Simulation summary

With r²SCAN+rVV10, we obtain for ZrNb2 in P-3m1 a cell volume per atom of 19.4 A^3/atom. With DFT (r2SCAN), we obtain for CoNiSi4 in I41/amd a rigidity modulus of 89 GPa and an elastic modulus of 232 GPa. With DFT (r2SCAN), we obtain for La2AlI3 in P-6m2 a cell volume per atom of 38.9 A^3/atom. With DFT (r2SCAN), we obtain for CaTiTa3V2Co2Ru4Sb7 in R3m a magnetic moment of 0.00 μ_B/atom. With Eliashberg theory (on r²SCAN's linear response, with PBEsol's spin-orbit correction), we obtain for RhSn3 in Cmce (spin-orbit: if heavy) a superconducting critical temperature T_c from the isotropic Eliashberg equations of 0.2 K, a T_c (anisotropic Eliashberg, r2SCAN, any SOC correction included) of 0.3 K, a λ_ep of 0.40, a logarithmic average phonon frequency ω_log in r2SCAN, including any spin-orbit correction of 10.7 meV, a Sommerfeld coefficient γ (r2SCAN, SOC-corrected where applicable) of 3.82 mJ/(mol K²) and a clean-limit London penetration depth (r2SCAN, with any spin-orbit correction) of 67 nm. With DFT (r2SCAN), we obtain for LaPd2Hg3 in P6/mmm a cell volume per atom of 22.0 A^3/atom. Calculations on platinous iodide in I4/mmm with hybrid DFT (HSE06) yield a theoretical E_g of 0.00 eV. Calculations on LiMg2GeP3 in Cc with DFT (r2SCAN) yield an incompressibility of 61 GPa. Calculations on La2Co2O5 in Pnma with r²SCAN+U yield a magnetic moment of 0.00 μ_B/atom. With r²SCAN+rVV10, we obtain for the (211) TlAuS2 surface in I-42d (remark: perhaps lowered by a distortion) a surface energy of 0.25 J/m^2. Calculations on BeCo2O4 in Pnma with DFT (r2SCAN) yield an ε_elec from r2SCAN of 8.10. Calculations on ScSbO4 in P2/c (wavelength: 193, thickness: 2000, diameter: 80, bias: 5, gap: HSE06, bands: semilocal) with HSE06, with r²SCAN's spin-orbit correction yield a theoretical photodiode band gap of 4.77 eV. With DFT (r2SCAN), we obtain for CaTi2O5 in Pmmn a crystal density of 3.49 g/cc, an energy relative to competing phases of 24 meV/atom and an E_coh of 6.59 eV per atom. Calculations on MgFe2PdO6 in R3 (double counting: following, bands: pbesol, kelvin: 600, wavelength: 633) with PBEsol+DMFT at 600 K with no U on the anions yield a paramagnetic-phase gap from DMFT optics of 0.9 eV, a DMFT reflectance at 633 nm of 16 %, a DMFT absorption coefficient at 633 nm of 17.6 per μm, a DMFT absorption onset (α = 5 μm⁻¹) in the insulating state of 0.9 eV and a DMFT solar absorptance of a 200 nm film of 85 %. With r²SCAN+rVV10, we obtain for AgAl4Sb3Te2 in I-4m2 a theoretical E_g of 1.16 eV. With DFT (r2SCAN), we obtain for the (02-21) ordered Co2Sn3Te1.5S1.5 surface in R-3 (no spin) a surface energy of 0.83 J/m^2. In experiments on Al4C3 (R3m), the volume is 11.39 Å³/atom (diffraction). With DFT (r2SCAN), we obtain for tetraaluminium tricarbide in P-3m1 a cell volume per atom of 11.4 A^3/atom. Calculations on indium(II) oxide in I4/mmm with DD-r²SCANH with spin-orbit coupling yield a theoretical E_g of 2.26 eV. With DFT (r2SCAN), we obtain for the (110) surface of MgSiO3 in Pbcn a valence band maximum below the vacuum level of 7.40 eV. Calculations on PdBr2 in P21/c with phonons at Γ and the response to a field (r²SCAN) yield an ε_static as supplied to AMSET of 8.7 and an effective energy of the polar optical phonons of 11 meV. With DFT (r2SCAN), we obtain for ZnBe4S5 in I-4 a theoretical E_g of 3.66 eV. Calculations on Er5Ga3 in P63/mcm with r²SCAN+rVV10 yield a transport spin polarisation P_t (negative for minority spin) of -1 %, an rms Fermi velocity of 1.72 10⁵ m/s, a min. plasma freq. over all directions of 1.51 eV, a ρλ of 32.2 10⁻¹⁶ Ω m², a (ρλ)_min (best transport axis) of 21.6 10⁻¹⁶ Ω m² and a ρ_0λ along the worst transport axis of 42.6 10⁻¹⁶ Ω m². With hybrid DFT (HSE06), we obtain for AcGaO3 in R-3c a theoretical minimum direct band gap of 4.98 eV. With r²SCAN with the gap of HSE06, with independent particles, we obtain for ordered CsGa0.5Al0.5Se2 in C2 an optical constant k of the film at 193 nm of 1.60 and a film refractive index at 193 nm of 2.56.